First-principles data

Task: estimate the LDA result for PdNiGe2 (Pmn21).
Answer: DOS within ~0.2 eV of EF 0.326 states/eV per atom

Task: estimate the PBE result for ordered Sn0.75Si0.25O2 (#65).
Answer: cell volume per atom 11 Å³ per atom

Task: estimate the MACE-MPA-0 (machine-learned potential) result for LuCo3B2 (P6/mmm).
Answer: cell volume per atom 11 Å³ per atom
When it is measured, the volume is 10.77 Å³/atom (diffraction).

Q: What does PBEsol give for a (100)-oriented surface of O4TaY (#4) (5.1 Å thick)?
A: The surface energy γ is 1.2 J m-2.

Q: What does revTPSS give for monteponite (CdO)?
A: The DOS within ~0.4 eV of EF is 0.047 states/eV per atom.

Task: estimate the SevenNet-l3i5 (machine-learned potential) result for a (10-10)-oriented surface of ordered Hf0.5Zr0.5C (#166) (4.7 Å thick).
Answer: surface energy γ 3.5 J m-2

Task: estimate the RPBE result for the (010) surface of monoclinic HfO2 (P21/c) (7.8 Å film) (remark: doubtful: it includes the strain energy of another functional's geometry).
Answer: surface energy γ 2.2 J m-2

Task: estimate the LDA result for Hf4N4TiZr (#6) (remark: doubtful: it includes the strain energy of another functional's geometry).
Answer: excess enthalpy over a mechanical mixture of P2/m Hf2ZrN2 and P2/m Hf2TiN2 14.65 meV per atom

Task: estimate the PBEsol result for the neutral Li_i defect in Al4GaInP6 (#21) (24-atom simulation cell, with respect to the elemental phases).
Answer: formation energy 0.3 eV

Q: What does WC give for a (100)-oriented surface of CoLiO4P (#82) (7.1 Å thick)?
A: The max. atomic spin moment ms is 2.590 Bohr magnetons.

Task: estimate the PBEsol result for the neutral Pb_Sb defect in Pb5Sb (#155) (24-atom supercell).
Answer: DOS within ~0.4 eV of EF 0.546 states/eV per atom

Task: estimate the revPBE result for a (0001)-oriented surface of Na3As-type Na3Sb (14.2 Å thick).
Answer: ionisation energy 2.7 eV
Experimentally, Na3Sb (P63/mmc) has an ionisation energy of 3.1 eV (film, effective photoemission threshold of photocathode).

Q: What does HSE06@PBE give for the (110) surface of 3C-SiC (F-43m) (7.7 Å film, hydrogen-capped)?
A: The conduction band minimum below the vacuum level is 2.7 eV.

Task: estimate the LDA result for the In_Hf defect in HfTe2 (#164) (sublattice concentration 1/9) (remark: doubtful: it includes the strain energy of another functional's geometry).
Answer: substitution energy 2.6 eV

Task: estimate the PET-OMat-S (machine-learned potential) result for ordered Sn0.6Si0.2Ge0.2 (#6).
Answer: cell volume per atom 30 Å³ per atom

Q: What does PBE give for Hf substituting for La in CsLaS2 (R-3m) (1 in 7) (remark: doubtful)?
A: The net magnetic moment of the simulation cell (spin only) is 0.000 Bohr magnetons and the max. atomic spin moment ms is 0.000 Bohr magnetons.

Q: What does PBE give for a (110)-oriented film of AlNi (t ≈ 8 Å, outermost Al atoms replaced with Pt)?
A: The electron work function is 5.1 eV.

Q: What does PBEsol give for a (100)-oriented surface of Co2HfSi2 (#139) (3.7 Å thick)?
A: The mean nearest-neighbour (NN) spacing is 2.304 angstrom, the slab thickness d between the centres of the outermost atoms is 2.492 angstrom and the shortest interatomic distance is 2.206 angstrom.

Task: estimate the PBE result for alpha-HgNa.
Answer: unit-cell edge length a 7.363 angstrom, unit-cell edge length b 10.85 angstrom, lattice parameter c 5.336 angstrom, D_calc 6.970 g cm⁻³, mean nearest-neighbour (NN) spacing 3.167 angstrom and shortest interatomic distance 3.137 angstrom
When it is measured, a = 7.19, b = 10.79, c = 5.21 Å (diffraction, on the paper's own axes).

Q: What does MACE-MPA-0 (machine-learned potential) give for the (11-20) surface of CoPd (P-6m2) (6.6 Å film)?
A: The surface energy γ is 1.6 J m-2.

Task: estimate the PBEsol result for a (100)-oriented surface of BCoRe (#62) (8.3 Å thick).
Answer: electron work function 5.4 eV

Q: What does PET-OMat-S (machine-learned potential) give for the Pb_Al defect (site 3 of 5) in Al5As3GaP3 (#156) (sublattice concentration 1/20)?
A: The substitution energy is 2.0 eV.

Q: What does PBE give for a (11-20)-oriented surface of N2SiZn (#156) (9.2 Å thick)?
A: The conduction band minimum below the vacuum level is 4.1 eV.

Q: What does PBE give for a (10-10)-oriented surface of NW (#186) (10.0 Å thick)?
A: The DOS within ~0.4 eV of EF is 0.595 states/eV per atom.